{"compound": "Ga2BPAs2", "space_group": "#44", "system": "+1% (001) biaxial strain", "method": "r²SCAN", "average volume per atom [Å3/atom]": 18.8}
{"compound": "CuZr2Sb3", "space_group": "#115", "system": "+1% (001) biaxial strain", "expt.": "unstrained CuZr2Sb3 (P-4m2): volume = 22.51 Å³/atom (diffraction)", "method": "GGA-PBEsol", "average volume per atom [Å3/atom]": 21.7}
{"compound": "Pb5ZnSe6", "space_group": "#12", "method": "GGA-PBEsol", "average volume per atom [Å3/atom]": 26.8}
{"compound": "V6SnSb", "space_group": "#200", "method": "MS-PBEl", "average volume per atom [Å3/atom]": 15.0}